Computed values

Compound; Symmetry; Case; Method; Remark; Result; lab value
fcc Fe; -; -; PBE; not the ground state; "C12 149.3 GPa; C44 182.4 GPa; highest spin magnetic moment among all atomic sites 1.014 Bohr magnetons; polycrystalline Poisson's ratio ν (Hill average) 0.230; vL (polycrystal) 6.721 km s⁻¹; transverse acoustic velocity vT in polycrystalline form 3.981 km s⁻¹"; "C12 122 GPa (fcc, 1428 K), C44 77 GPa (fcc, 1428 K), ordered moment 0.7 μB (γ (fcc), for Fe, approximate, metastable γ-Fe at low temperature); Fe (Im-3m): Poisson's ratio 0.288 (polycrystal, 300 K, Voigt-Reuss-Hill average of single-crystal data), longitudinal speed of sound 5950 m/s, or 5.95 km/s (polycrystal, electrolytic), transverse speed of sound 3.23 km/s (from measured elastic properties)"
cubic Cu; #225; -; PBEsol; doubtful; "C12 145.5 GPa; polycrystalline Poisson's ratio ν (Hill average) 0.341; vL (polycrystal) 5.121 km s⁻¹"; C12 121 GPa (single crystal, 300 K), Poisson's ratio 0.35 (fcc, 293 K), longitudinal speed of sound 4.759 km/s (fcc, bulk waves)
Ni; Fm-3m; -; LDA; -; "C12 229.4 GPa; C44 172.9 GPa; highest spin magnetic moment among all atomic sites 0.615 Bohr magnetons"; C12 150 GPa (fcc, single crystal, 300 K), C44 118.5 GPa (single crystal, magnetically saturated), ordered moment 0.6 μB (for Ni, reduced to saturation at 0 K)
MnCoS; F-43m; -; LDA; -; "C12 162.5 GPa; C44 20.25 GPa; highest spin magnetic moment among all atomic sites 3.540 Bohr magnetons; polycrystalline Poisson's ratio ν (Hill average) 0.442; vL (polycrystal) 5.621 km s⁻¹; transverse acoustic velocity vT in polycrystalline form 1.809 km s⁻¹"; -
L12 TiCo3; #221; -; PBEsol; -; "C12 65.23 GPa; C44 135.2 GPa; highest spin magnetic moment among all atomic sites 0.927 Bohr magnetons; polycrystalline Poisson's ratio ν (Hill average) 0.146; vL (polycrystal) 5.297 km s⁻¹; transverse acoustic velocity vT in polycrystalline form 3.411 km s⁻¹"; -
cubic YCu2Er; #225; -; r2SCAN; -; "C12 50.58 GPa; C44 38.90 GPa; highest spin magnetic moment among all atomic sites 2.869 Bohr magnetons; polycrystalline Poisson's ratio ν (Hill average) 0.284; vL (polycrystal) 3.985 km s⁻¹; transverse acoustic velocity vT in polycrystalline form 2.189 km s⁻¹"; -
cubic CoSn; #221; -; LDA; -; "C12 142.3 GPa; C44 31.92 GPa; highest spin magnetic moment among all atomic sites 0.445 Bohr magnetons; polycrystalline Poisson's ratio ν (Hill average) 0.421; vL (polycrystal) 4.334 km s⁻¹; transverse acoustic velocity vT in polycrystalline form 1.600 km s⁻¹"; -
cubic TiAg; #221; at the lattice parameters of LuAg; WC; -; "C12 26.04 GPa; C44 31.54 GPa; highest spin magnetic moment among all atomic sites 1.204 Bohr magnetons; polycrystalline Poisson's ratio ν (Hill average) 0.334"; -
cubic Co; #225; -; revPBE; -; "C12 155.6 GPa; C44 136.1 GPa; highest spin magnetic moment among all atomic sites 1.772 Bohr magnetons"; "C12 160 GPa (298 K), C44 92 GPa (298 K); Co (cubic close-packed (fcc), nanocrystalline, Fm-3m): ordered moment 1.8 μB (film, 21.6 nm, for Co, 300 K, SQUID magnetometry)"
Co2FeGa; Fm-3m; -; PBEsol; -; "C12 181.4 GPa; C44 150.2 GPa; highest spin magnetic moment among all atomic sites 2.729 Bohr magnetons; polycrystalline Poisson's ratio ν (Hill average) 0.302; vL (polycrystal) 6.210 km s⁻¹; transverse acoustic velocity vT in polycrystalline form 3.307 km s⁻¹"; -
trigonal B2NP; #156; -; PBEsol; doubtful; C12 92.15 GPa; -
MnNi2Si; Fm-3m; -; PBE; -; "C12 179.0 GPa; C44 68.52 GPa; highest spin magnetic moment among all atomic sites 3.316 Bohr magnetons; polycrystalline Poisson's ratio ν (Hill average) 0.436"; -
cubic Fe3Ge; #221; -; PBE; -; "C12 155.4 GPa; C44 107.4 GPa; highest spin magnetic moment among all atomic sites 2.176 Bohr magnetons; polycrystalline Poisson's ratio ν (Hill average) 0.329; vL (polycrystal) 5.727 km s⁻¹; transverse acoustic velocity vT in polycrystalline form 2.893 km s⁻¹"; ordered moment 2.2 μB (for Fe, magnetization and Mossbauer spectroscopy)
cubic AgCo3; #221; -; PBE; -; "C12 132.4 GPa; C44 104.1 GPa; highest spin magnetic moment among all atomic sites 1.766 Bohr magnetons; polycrystalline Poisson's ratio ν (Hill average) 0.300; vL (polycrystal) 5.311 km s⁻¹; transverse acoustic velocity vT in polycrystalline form 2.840 km s⁻¹"; -
AlCo; Pm-3m; on the lattice of TiCo; r2SCAN; -; "C12 44.99 GPa; C44 92.54 GPa; highest spin magnetic moment among all atomic sites 0.580 Bohr magnetons; polycrystalline Poisson's ratio ν (Hill average) 0.156; vL (polycrystal) 5.040 km s⁻¹; transverse acoustic velocity vT in polycrystalline form 3.219 km s⁻¹"; -
L12 Fe3Pt; -; -; PBEsol; -; "C12 175.2 GPa; C44 105.2 GPa; highest spin magnetic moment among all atomic sites 2.577 Bohr magnetons; polycrystalline Poisson's ratio ν (Hill average) 0.359; vL (polycrystal) 4.727 km s⁻¹; transverse acoustic velocity vT in polycrystalline form 2.217 km s⁻¹"; ordered moment 2.7 μB (ordered fcc, for Fe)
cubic Al2Mn; #225; -; r2SCAN; -; "C12 63.09 GPa; C44 28.28 GPa; highest spin magnetic moment among all atomic sites 3.436 Bohr magnetons; polycrystalline Poisson's ratio ν (Hill average) 0.349; vL (polycrystal) 5.780 km s⁻¹; transverse acoustic velocity vT in polycrystalline form 2.781 km s⁻¹"; -
tetragonal MnHg; #123; at the lattice parameters of PdHg; r2SCAN; -; "C12 65.56 GPa; C13 95.10 GPa; C33 116.0 GPa; C44 53.16 GPa; highest spin magnetic moment among all atomic sites 4.044 Bohr magnetons; polycrystalline Poisson's ratio ν (Hill average) 0.352"; unstrained MnHg (Pm-3m): ordered moment 3.9 μB (for Mn, neutron diffraction)
L12 MnZn3; Pm-3m; -; PBE; not the ground state; "C12 68.35 GPa; C44 64.50 GPa; highest spin magnetic moment among all atomic sites 3.000 Bohr magnetons; Drude plasma energy ħω_p averaged over directions 6.392 eV; ρ0λ averaged over transport directions 8.504 10⁻¹⁶ Ω m²; polycrystalline Poisson's ratio ν (Hill average) 0.281"; MnZn3 (α): ordered moment 2.5 μB (for Mn, neutron diffraction)
Cu3Au-type PtNi3; -; -; PBEsol; -; "C12 194.1 GPa; C44 141.5 GPa; highest spin magnetic moment among all atomic sites 0.681 Bohr magnetons; polycrystalline Poisson's ratio ν (Hill average) 0.311; vL (polycrystal) 5.304 km s⁻¹; transverse acoustic velocity vT in polycrystalline form 2.778 km s⁻¹"; -
L10 PdFe; P4/mmm; -; PBEsol; -; "C12 74.58 GPa; C13 149.7 GPa; C33 293.0 GPa; C44 114.0 GPa; highest spin magnetic moment among all atomic sites 2.877 Bohr magnetons; polycrystalline Poisson's ratio ν (Hill average) 0.302"; ordered moment 3.01 μB (for Fe, extrapolated from room temperature to 0 K, by neutron diffraction)
CrMoC2; P4/mmm; -; r2SCAN; -; "C12 214.3 GPa; C13 111.4 GPa; C33 719.1 GPa; C44 130.5 GPa; highest spin magnetic moment among all atomic sites 2.089 Bohr magnetons"; -
tetragonal TiCo2Al; #123; -; PBE; -; "C12 87.55 GPa; C13 131.1 GPa; C33 252.1 GPa; C44 105.7 GPa; highest spin magnetic moment among all atomic sites 0.525 Bohr magnetons; polycrystalline Poisson's ratio ν (Hill average) 0.277"; TiCo2Al (Fm-3m): ordered moment 0.35 μB (for Co)